Computed values

MgMoO4 (space group #88) was studied in r2SCAN, where its computed Eg equals 2.76 eV. In experiments on MgMoO4 (C2/m), the band gap is 4.97 eV (single crystal, optical absorption edge). Within r2SCAN, Ru2Al3 (space group #139) ([100] axis strained by +2%, remaining dimensions unchanged) (remark: without LO-TO splitting) is found to have a highest phonon wavenumber at q = 0 (without LO–TO splitting) of 412 cm^-1. Within SCAN+rVV10, rock-salt CdS (+2% isotropic strain within the (001) plane) is found to have a volume of 20.6 Å^3/atom. When unstrained CdS (F-43m) is measured, the volume is 24.81 Å³/atom (diffraction). Hg2Mg3S2Te3 (space group #44) was studied in PBEsol, where its wavenumber of the lowest-lying optical phonon at the Brillouin zone centre (negative if imaginary) equals 12.49 cm^-1. GeS2 (space group #152) was studied in MGGAC, where its computed Eg equals 2.89 eV. In experiments on GeS2 (amorphous), the optical gap is 3.07 eV (298 K, Tauc gap). Within MACE-MPA-0 (machine-learned potential), Y2Sc3AgSe8 (space group R3m) is found to have an elastic tensor component C44 of 8.82 GPa, a Poisson's ratio (Hill) of 0.402, a speed of sound (longitudinal, polycrystalline) of 3.798 km/s, an aggregate shear-wave velocity VS of 1.541 km/s and a Debye temperature derived from elastic moduli of 172.3 K. Within PBEsol, CuBi2VO6 (space group C2/m) (on the lattice of CuBi2MnO6) is found to have a density of states within about 0.2 eV of the Fermi energy of 0.248 states/eV per atom and a maximum site-projected spin moment of 0.250 μB. Within PBEsol, NaGaSnS4 (space group I-4) (remark: without LO-TO splitting) is found to have a highest phonon wavenumber at q = 0 (without LO–TO splitting) of 362 cm^-1.